DFT results

Compound, Symmetry, System, experimental value, Method, Remark, Result
Ga4As3N, No. 215, -, -, PBEsol, doubtful, density of states within about 0.4 eV of the Fermi energy 0.107 states/eV per atom
Nb7Au intermetallic, No. 229, -, -, rSCAN, -, density of states within about 0.4 eV of the Fermi energy 0.842 states/eV per atom
ZrAl intermetallic, No. 123, -, -, LAK, -, density of states within about 0.4 eV of the Fermi energy 0.653 states/eV per atom
ZrV2B6, R-3m, -, -, PBEsol, -, density of states within about 0.4 eV of the Fermi energy 0.399 states/eV per atom; shear modulus (VRH average) 225.2 GPa; Hill-averaged Young's modulus 529.2 GPa; largest normal-mode wavenumber at the simulation cell's Brillouin-zone center 935.7 cm-1; enthalpy of mixing ΔH_mix from the P6/mmm end members ZrB2 and VB2 98.20 meV/atom; Poisson's ratio from the Hill-averaged bulk and shear moduli 0.175
NbV intermetallic, No. 221, -, "NbV (alloy, Im-3m): shear modulus 39.7 GPa (Hill average of constants from in-situ neutron diffraction), Young's modulus 109.7 GPa (Hill average of constants from in-situ neutron diffraction), Poisson's ratio 0.381 (Hill average of constants from in-situ neutron diffraction)", PBEsol, -, density of states within about 0.4 eV of the Fermi energy 1.544 states/eV per atom; shear modulus (VRH average) 19.38 GPa; Hill-averaged Young's modulus 56.19 GPa; largest normal-mode wavenumber at the simulation cell's Brillouin-zone center 246.8 cm-1; enthalpy of mixing ΔH_mix with respect to pure Im-3m vanadium and Im-3m niobium 57.93 meV/atom; Poisson's ratio from the Hill-averaged bulk and shear moduli 0.450
MgPb3S4 (magnesium lead sulfide), No. 221, -, -, PBE, -, density of states within about 0.4 eV of the Fermi energy 0.028 states/eV per atom
rock-salt yttrium arsenide, -, -, -, PBEsol, -, density of states within about 0.4 eV of the Fermi energy 0.123 states/eV per atom; shear modulus (VRH average) 54.21 GPa; Hill-averaged Young's modulus 133.5 GPa; elastic tensor component C11 200.0 GPa; elastic tensor component C12 24.40 GPa; elastic tensor component C44 38.84 GPa
Ag3Ir intermetallic, No. 221, -, -, LDA, -, density of states within about 0.4 eV of the Fermi energy 0.723 states/eV per atom; enthalpy of mixing ΔH_mix with respect to pure Fm-3m iridium and Fm-3m silver 426.8 meV/atom
Mg2NiAgSb2, P-4m2, -, -, TPSS, -, density of states within about 0.4 eV of the Fermi energy 0.284 states/eV per atom
CoNiAl2 intermetallic, No. 123, -, -, revTPSS, -, density of states within about 0.4 eV of the Fermi energy 0.442 states/eV per atom; DOS spin polarization near E_F 3.98 %; largest single-site spin moment (m_max) 0.686 Bohr magnetons
rock-salt ZrC, Fm-3m, -, -, r2SCAN, -, density of states within about 0.4 eV of the Fermi energy 0.132 states/eV per atom
rock-salt hafnium carbide, -, -, "shear modulus 193 GPa (300 K), Young's modulus 460 GPa, C11 500 GPa, C12 114 GPa (B1 NaCl, 298 K), C44 180 GPa", PBEsol, -, density of states within about 0.4 eV of the Fermi energy 0.149 states/eV per atom; shear modulus (VRH average) 189.6 GPa; Hill-averaged Young's modulus 455.6 GPa; elastic tensor component C11 545.0 GPa; elastic tensor component C12 109.3 GPa; elastic tensor component C44 172.8 GPa
CsCl-type ruthenium aluminide, -, -, -, r2SCAN, -, density of states within about 0.4 eV of the Fermi energy 0.715 states/eV per atom
AlB2-type yttrium diboride, No. 191, -, -, LDA, -, density of states within about 0.4 eV of the Fermi energy 0.352 states/eV per atom
rock-salt niobium monocarbide, No. 225, -, -, r2SCAN, -, density of states within about 0.4 eV of the Fermi energy 0.332 states/eV per atom
B2 RuSc, -, -, Young's modulus 155 GPa (B2), PBEsol, -, density of states within about 0.4 eV of the Fermi energy 0.845 states/eV per atom; shear modulus (VRH average) 58.07 GPa; Hill-averaged Young's modulus 155.0 GPa; elastic tensor component C11 261.0 GPa; elastic tensor component C12 104.4 GPa; elastic tensor component C44 47.47 GPa
RuC2, Pmmn, -, -, r2SCAN, -, density of states within about 0.4 eV of the Fermi energy 0.481 states/eV per atom; Drude plasma energy ħω_p averaged over directions 4.704 eV; direction-averaged ρλ 10.58 10⁻¹⁶ Ω m²
NiAs2, Pa-3, on the lattice of PtAs2, -, WC, -, density of states within about 0.4 eV of the Fermi energy 0.393 states/eV per atom
ZrNb2B6 (zirconium niobium boride), No. 166, -, -, PBE, -, density of states within about 0.4 eV of the Fermi energy 0.283 states/eV per atom; enthalpy of mixing ΔH_mix from the P6/mmm end members ZrB2 and NbB2 1.508 meV/atom
AlIn3 intermetallic, No. 139, -, -, r2SCAN, -, density of states within about 0.4 eV of the Fermi energy 0.407 states/eV per atom
C14 YOs2, P63/mmc, -, -, PBEsol, -, density of states within about 0.4 eV of the Fermi energy 0.927 states/eV per atom
rock-salt lanthanum phosphide, No. 225, -, -, LDA, -, density of states within about 0.4 eV of the Fermi energy 0.218 states/eV per atom
ZrTiN2 (zirconium titanium nitride), No. 129, periodic 2/2 multilayer, -, PBE+SOC, -, density of states within about 0.4 eV of the Fermi energy 0.385 states/eV per atom
LiAg intermetallic, No. 123, periodic 1/1 multilayer, -, PBE, -, density of states within about 0.4 eV of the Fermi energy 0.288 states/eV per atom
Nb6InSn intermetallic, No. 200, -, -, r2SCAN, -, density of states within about 0.4 eV of the Fermi energy 1.189 states/eV per atom
LiZn3, P63/mmc, -, -, PBEsol, doubtful, density of states within about 0.4 eV of the Fermi energy 0.238 states/eV per atom
body-centered cubic lithium metal, -, I-43d starting geometry, -, LDA, -, density of states within about 0.4 eV of the Fermi energy 0.484 states/eV per atom
Y3TlZn2, P-3m1, -, -, PBEsol, -, density of states within about 0.4 eV of the Fermi energy 0.790 states/eV per atom; shear modulus (VRH average) 35.12 GPa; Hill-averaged Young's modulus 89.74 GPa; largest normal-mode wavenumber at the simulation cell's Brillouin-zone center 160.6 cm-1; enthalpy of mixing ΔH_mix from the Pm-3m end members YTl and YZn 6.184 meV/atom; Poisson's ratio from the Hill-averaged bulk and shear moduli 0.278
Cu3Rh intermetallic, No. 221, -, -, PBEsol, -, density of states within about 0.4 eV of the Fermi energy 0.764 states/eV per atom; largest normal-mode wavenumber at the simulation cell's Brillouin-zone center 260.6 cm-1; enthalpy of mixing ΔH_mix with respect to pure Fm-3m rhodium and Fm-3m copper 56.78 meV/atom
BaCdO2 (barium cadmium oxide), No. 123, -, -, LDA, doubtful, density of states within about 0.4 eV of the Fermi energy 0.121 states/eV per atom
hcp magnesium, -, -, -, PBEsol, -, density of states within about 0.4 eV of the Fermi energy 0.381 states/eV per atom
ZrTiC2 (zirconium titanium carbide), No. 123, periodic 1/1 multilayer, -, PBEsol, -, density of states within about 0.4 eV of the Fermi energy 0.171 states/eV per atom; Drude plasma energy ħω_p averaged over directions 3.354 eV; in-plane Drude plasma frequency 3.321 eV; Drude plasma frequency for light polarized along c 3.419 eV; direction-averaged ρλ 26.05 10⁻¹⁶ Ω m²; (ρλ)_ab 26.82 10⁻¹⁶ Ω m²